First-principles data

DFT-PBEsol run on Ir1 O4 Sn1 in #109 finished: Hill shear modulus = 84.80 GPa, polycrystalline Young's modulus (Hill) = 227.1 GPa, single-crystal elastic constant C11 = 441.2 GPa, single-crystal elastic constant C12 = 48.68 GPa, single-crystal elastic constant C13 = 174.2 GPa, single-crystal elastic constant C33 = 477.9 GPa
PET-MAD-S 1.6 (machine-learned potential) run on η-MgZn₂, Sc on the Mg site, 1 in 12 finished: substitution energy = -1.00 eV
DFT-PBE run on ordered Ga₀.₅Al₀.₅Sb in #160 finished: heat of formation = -0.16 eV per atom
DFT (r2SCAN) run on Al1 As1 Ga1 P1 in #160, neutral P self-interstitial, 28-atom cell finished: net μ_spin per cell = 1 μ_B, highest spin magnetic moment among all atomic sites = 0.214 μ_B
PET-MAD-S 1.6 (machine-learned potential) run on Al3 Co1 Rh1 Ru1 in #38, neutral missing Rh atom, 24-atom cell, from the pure elements finished: energy of formation = 2.61 eV
rSCAN run on dhcp copper, neutral O interstitial, 36-atom cell, from the pure elements (remark: doubtful: it includes the strain energy of another functional's geometry) finished: energy of formation = 0.05 eV
DFT-PBE run on Al5 As5 Ga1 P1 in #156, neutral missing Al atom (site 5 of 5), 36-atom cell finished: avg. 1NN radial relaxation around the defect (+ outward, − inward) = 0.135 angstrom, maximum host-atom displacement Δr_max = 1.597 angstrom
hybrid DFT (HSE06) run on rock-salt tin monoselenide, (001) surface plane, 6.0 Å film finished: CBM depth below vacuum = 3.30 eV [experiment: SnSe (orthorhombic (GeS-type, Pnma)): electron affinity 4.03 eV ((100) face, photoemission plus optical absorption)]
DFT (r2SCAN) run on Nb3Sb in Pm-3n, Ge substituting for Sb, 1 in 8 finished: density of electronic states g(E) within roughly 0.4 eV on either side of the Fermi level = 0.761 states/eV per atom
DFT-PBEsol run on Pt2Ni, (0001) film, about 13 Å thick ({111} on the underlying cubic axes) finished: density of electronic states g(E) within roughly 0.2 eV on either side of the Fermi level = 1.506 states/eV per atom, spin polarisation near the Fermi level = -57.21 %, highest spin magnetic moment among all atomic sites = 0.901 μ_B
DFT-PBE run on ordered Hf₀.₅Ti₀.₅C in #166 (remark: doubtful: it includes the strain energy of another functional's geometry) finished: heat of formation = -0.94 eV per atom
DFT (LDA) run on Ge6 Ti2 W1 in #21, (001) surface plane, 20.1 Å film (remark: doubtful: it includes the strain energy of another functional's geometry) finished: specific surface energy = 1.78 J/m²
rigid-ion Morse (force field) run on t-zirconium dioxide, (100) surface plane, 9.1 Å film (remark: doubtful) finished: specific surface energy = 2.47 J/m² [experiment: ZrO2 (tetragonal, P42/nmc): mean surface energy 0.9 J/m² (powder, nanostructure, surface enthalpy, nanocrystalline, area from XRD crystallite size, oxide melt solution calorimetry)]
DFT-PBE run on Cd5 S1 Se2 Te2 in #160, (11-20) surface plane, 8.9 Å film finished: ionization potential (IP) = 5.55 eV
DFT-PBEsol run on La1 O8 V2 Y1 in #119 finished: cell volume per atom = 14.0 Å^3/atom
DFT (LDA) run on MnP (manganese phosphide) in #62, (100) surface plane, 5.2 Å film (remark: doubtful) finished: ⟨d_NN⟩ = 2.221 angstrom, z_max − z_min of the slab's atomic positions = 4.409 angstrom, shortest interatomic distance = 2.192 angstrom
rev-vdW-DF2 run on As1 Mn2 P1 S6 in #8 finished: highest spin magnetic moment among all atomic sites = 3.593 μ_B
DFT-PBEsol run on Be2YTaSi2 in P-3m1 finished: lattice constant a = 3.709 angstrom, c-axis length = 7.305 angstrom
DFT (LDA) run on Ge1 Si1 Ti1 in #43, (010) surface plane, 4.3 Å film finished: specific surface energy = 1.88 J/m²
DFT (LDA) run on TlInS2-III in P63/mmc, (11-20) surface, 5.7 Å film finished: ionization potential (IP) = 4.91 eV
PBE+D3(BJ) run on C1 O2 Si2 in #119 finished: cell volume per atom = 10.7 Å^3/atom
PET-OMat-S (machine-learned potential) run on rock-salt thallium(I) bromide, neutral missing Tl atom, 32-atom cell, Br-rich finished: energy of formation = -0.42 eV
DFT-PBE run on HfZrGe2O8 in I-4m2 finished: mass density = 6.224 g/cc, ⟨d_NN⟩ = 1.837 angstrom, lattice constant a = 6.765 angstrom, c-axis length = 6.331 angstrom, average distance from Ge to its 4 nearest neighbors = 1.776 angstrom
rSCAN run on AlN (aluminum nitride), (11-20)-oriented film, about 11 Å thick finished: ionization potential (IP) = 6.07 eV
DFT-PBEsol run on Au5Ga in R32 finished: lattice constant a = 4.991 angstrom, c-axis length = 14.01 angstrom
vdW-DF-cx run on PdNi in Pmmn, (001) surface, 21.6 Å film finished: density of electronic states g(E) within roughly 0.2 eV on either side of the Fermi level = 1.738 states/eV per atom, spin polarisation near the Fermi level = -81.39 %, highest spin magnetic moment among all atomic sites = 0.851 μ_B
DFT-PBE run on Ca₂NF (calcium nitride fluoride) in #166 finished: cell volume per atom = 15.8 Å^3/atom
DFT-PBEsol run on Au1 Cu1 Sn8 in #21 finished: cell volume per atom = 24.1 Å^3/atom
DFT-PBE run on LaPd2Ge2 in I4/mmm, (100) surface, 8.7 Å film finished: density of electronic states g(E) within roughly 0.2 eV on either side of the Fermi level = 0.630 states/eV per atom
PET-OMAD-S (machine-learned potential) run on CsCaI2Br in Pmmm, neutral I-on-Br antisite, 30-atom cell, from the pure elements finished: energy of formation = 0.73 eV
DFT-PBEsol run on eta-Zr₄Ru₂N finished: heat of formation = -0.90 eV per atom
DFT-PBE run on bcc Fe in Im-3m, (001) surface, 12.9 Å film (remark: doubtful: it includes the strain energy of another functional's geometry) finished: specific surface energy = 2.52 J/m² [experiment: Fe (Im-3m): mean surface energy 2.475 J/m² (extrapolated to 0 K, from the liquid's surface tension)]